PBEsol+SOC predicts that Mo (Fm-3m) has a density of states within about 0.2 eV of the Fermi level of 1.300 states/eV per atom and a mean Fermi velocity of 5.239 10⁵ m/s. HSE06 predicts that Rb₂SeCl₆ (No. 225) has a volume of 29.5 Å³/atom. As measured, it has a volume of 27.59 Å³/atom (diffraction). r2SCAN+rVV10 gives VSn₂ (No. 70) a density of states within about 0.4 eV of the Fermi level of 0.640 states/eV per atom. r2SCAN predicts that platinum monosulfide (PtS) (No. 186) has a volume of 18.8 Å³/atom. In experiments on PtS (P42/mmc), the volume is 18.36 Å³/atom (diffraction). PBEsol predicts that GaInAl₂N₄ (No. 12) (at the lattice parameters of ScInAl₂N₄) has an elastic Debye temperature of 683.8 K. v2-sregTM gives Co2Pd2SbAs (P4mm) a density of states within about 0.2 eV of the Fermi level of 0.211 states/eV per atom. MACE-MPA-0 (machine-learned potential) predicts that Hg₂Cd₃S₄Se (No. 119) has a volume of 27.4 Å³/atom. HSE06 predicts that Tl₂PbBr₄ (No. 12) (-3.6% strain applied along the [100] axis) has an energy relative to the unstrained cell of 0.843 meV/atom. r2SCAN predicts that Ir4AgCu (Amm2) has a volume of 14.3 Å³/atom. r2SCAN gives RbKCdO₂ (No. 107) a mean electron effective mass of 0.71 m_e. TPSSh gives BaMgTe2 (P4/mmm) a calculated smallest direct gap of 0.760 eV. MACE-MPA-0 (machine-learned potential) predicts that CsFeSb (P4/nmm) (at 4 GPa) has a volume of 26.6 Å³/atom. WC predicts that germanium diselenide (GeSe₂) (No. 60) has a density of states within about 0.4 eV of the Fermi level of 0.169 states/eV per atom. TASK predicts that C14H10N4 (P-1) has a calculated smallest direct gap of 2.833 eV. WC predicts that Fe₅Pt₆Ni (No. 65) has a density of states within about 0.4 eV of the Fermi level of 0.871 states/eV per atom, a spin polarisation near the Fermi level of -45.33 % and a largest spin moment on one atom of 3.098 μB. MACE-MPA-0+D3(BJ) (machine-learned potential) predicts that Ga₇AlTe₃Se₅ (No. 156) has a volume of 26.4 Å³/atom.